At the MACE-MPA-0 (machine-learned potential) level, the titanium molybdenum nitride Ti₂MoN₃ (P3̄m1) (at 10 GPa) shows a volume of 9 Å3/atom. At the PBEsol level, the strontium aluminum niobium oxide SrAl₂NbO₆ (I4̄2m) shows a volume of 10 Å3/atom. At the PBE level, CaZrO₂Se (Amm2) shows a volume of 19 Å3/atom. At the PBE level, WTi2VO8 (C2/m) (+0.5% biaxial strain in the (010) plane) shows a volume of 11 Å3/atom. According to SevenNet-0 (machine-learned potential), Cs2PbO3 (Cmcm) has a volume of 24 Å3/atom. When In2Ge2O7 (C2/m) at ambient pressure is measured, the volume is 12.73 Å³/atom (300 K, diffraction). According to PET-OMat-S (machine-learned potential), thortveitite-type In2Ge2O7 (C2/m) (at 6 GPa) has a volume of 13 Å3/atom. According to r2SCAN, the titanium molybdenum germanide TiMoGe₂ (P6̄m2) has a volume of 16 Å3/atom. Experiment gives unstrained YBi2O4Cl (P4/mmm) a volume of 16.46 Å³/atom (diffraction). According to PBE, YBi₂O₄Cl (P4/mmm) (+2.25% uniaxial strain along [001]) has a volume of 18 Å3/atom. According to SevenNet-0 (machine-learned potential), Ta5P6 (P63/mcm) has a volume of 17 Å3/atom. Measurements on Ba2LaNbO6 (C2/m) find a volume of 16.10 Å³/atom (diffraction). At the PBE level, the barium lanthanum niobium oxide Ba₂LaNbO₆ (Amm2) shows a volume of 18 Å3/atom. At the PBE+U level, K₂NiSi₂O₆ (Fdd2) shows a volume of 15 Å3/atom. According to r2SCAN, the niobium zirconium oxide NbZr₂O₆ (P3̄m1) has a volume of 11 Å3/atom.